First-principles data

At the DFT (LDA) level, ZnAl2Se4 (P-42m) (+0.75% uniaxial strain along [110]) shows a calculated energy band gap of 2.05 eV. In the lab, unstrained ZnAl2Se4 (I-4) shows a band gap of 3.52 eV (13 K, optical energy gap).

At the rSCAN level, fluorite-type nickel disilicide shows a formation energy from the elements of -0.33 eV per atom. Experiment gives it a formation enthalpy of -20.7 kcal/mol (CaF2 type).

According to DFT-r2SCAN, AgBaBiSr (F$\bar{4}$3m) (under 6 GPa) (remark: without LO-TO splitting) has a highest-frequency Γ mode without LO–TO splitting of 117 cm-1.

According to rSCAN, niobium digermanide (I4/mmm) (in the unit cell of WGe$_2$) has a N(E) within ~0.2 eV of E$_F$ of 0.281 states/eV per atom and a Fermi velocity averaged over the Fermi surface of 7.553 10⁵ m/s.

According to r2SCAN+SOC, AlCuPt$_2$ (P4mm) (remark: doubtful: it includes the strain energy of another functional's geometry) has a formation energy from the elements of -0.48 eV per atom.

According to DFT-HSE06, Mg$_2$O$_6$SrW (C2/m) has a calculated minimum direct energy gap of 4.710 eV.

According to LAK, BaLa$_2$Ru (R3m) has a N(E) within ~0.2 eV of E$_F$ of 0.739 states/eV per atom and a Fermi velocity averaged over the Fermi surface of 2.940 10⁵ m/s.

According to DFT-HSE06, Ni$_3$W$_4$ (P6/mmm) (remark: doubtful: it includes the strain energy of another functional's geometry) has a formation energy from the elements of 0.25 eV per atom.

At the r2SCAN+SOC level, gallium antimonide (Pa$\bar{3}$) shows a calculated energy band gap of 0.00 eV. In the lab, GaSb (phase not stated) shows a band gap of 0.67 eV (near room temperature).

At the DFT (LDA) level, CZnZr$_2$ (R$\bar{3}$m) shows a N(E) within ~0.2 eV of E$_F$ of 0.332 states/eV per atom and a Fermi velocity averaged over the Fermi surface of 4.750 10⁵ m/s.

At the AM05 level, Ga$_4$Ti$_2$Zr (I4/mmm) shows an average volume per atom of 16.2 Å³/atom.

According to DFT-PBEsol, CaBeAsH (P3m1) (on the lattice of SrBeAsH) has a calculated energy band gap of 1.26 eV.

According to PET-OMat-S (machine-learned potential), WO3 (P21/c) (+1.2% shear strain between [001] and [010]) (remark: without LO-TO splitting) has a highest-frequency Γ mode without LO–TO splitting of 1010 cm-1.

According to DFT-PBEsol, AuBaSn (P$\bar{6}$m2) (remark: doubtful: it relaxed to a cell whose proportions differ from the given one's by over 8%) has a compression modulus of 42 GPa.

At the DFT-HSE06 level, NbNi$_5$ (F$\bar{4}$3m) (under 6 GPa) shows a calculated energy band gap of 0.00 eV.

At the RPA@r2SCAN level, AlGaPd (P$\bar{6}$m2) (remark: doubtful: it includes the strain energy of another functional's geometry) shows a formation energy from the elements of -0.36 eV per atom.